First-principles data

At the LAK level, YCuTl5 [P4/mmm] (on the lattice of YCuIn5) shows a calculated E_gap of 0.0 eV.

At the DFT (r2SCAN) level, CuRbS [P6₃/mmc, hexagonal] shows a min. optical phonon freq. at Γ (imag. as negative) of 61.38 cm^-1.

According to DFT (r2SCAN), CdSiN2 [I-42d] (at 20 GPa) has a static k value of 10.

According to DFT (r2SCAN), N₄Sn₃ [Pnma, orthorhombic] has a volume of 13 Å3/atom.

According to hybrid DFT (HSE06), AgBaSe₃Y [Cmcm, orthorhombic] (on the lattice of BaYAgTe3) has a calculated Eg (direct) of 2.476 eV.

At the DFT-LDA level, Cd₂PbSe₃ [Imm2, orthorhombic] shows an effective mass of electrons of 0.34 m_0.

According to vdW-DF-cx, Mg₂PRh₂ [P4/mbm, tetragonal] has an average DOS within approximately ±0.2 eV of the Fermi level of 0.458 states/eV per atom.

At the r2SCAN+SOC level, NW [P6₃mc, hexagonal] shows a volume of 10 Å3/atom. Experimentally, NW (P-6m2) has a volume of 10.23 Å³/atom (diffraction).

At the DFT (r2SCAN) level, ordered TaAs₀.₂₅P₀.₇₅ [Cm, monoclinic] shows a mean interatomic distance between tantalum and its 6 nearest neighbouring atoms of 2.553 angstrom.

At the DFT (PBEsol) level, ordered Zr₀.₅Ti₀.₅NbN [Pm, monoclinic] shows a vL (polycrystal) of 7.263 km/s, a polycrystalline transverse sound velocity of 4.053 km/s and a Debye temperature from elastic constants of 565.3 K.

According to rVV10, HfZrPtSe6 [P3m1] (remark: without LO-TO splitting) has a highest phonon wavenumber at q = 0 (without LO–TO splitting) of 246 cm^-1.

According to rVV10, MoPtSe₄ [P6̄m2, hexagonal] has an elastic stiffness coefficient c33 of 45.02 GPa, an elastic stiffness coefficient c44 of 9.63 GPa and a VRH Poisson's ratio of 0.303.

According to hybrid DFT (HSE06), AuB₂Zr₂ [Cmmm, orthorhombic] has a calculated E_gap of 0.0 eV.

According to hybrid DFT (HSE06), B₃Ga₂P₅ [Imm2, orthorhombic] (remark: doubtful: it includes the strain energy of another functional's geometry) has an E_f of -0.3 eV/atom.

At the PBEsol+D3(BJ) level, Ba₂BeN₂ [I4/mmm, tetragonal] (-0.75% uniaxial strain along [100]) shows a min. optical phonon freq. at Γ (imag. as negative) of 58.58 cm^-1.

According to hybrid DFT (HSE06), AgTlI2 [I4/mcm] (at 3 GPa) has a volume of 31 Å3/atom. Experiment gives AgTlI2 (I4/mcm) at ambient pressure a volume of 33.30 Å³/atom (diffraction).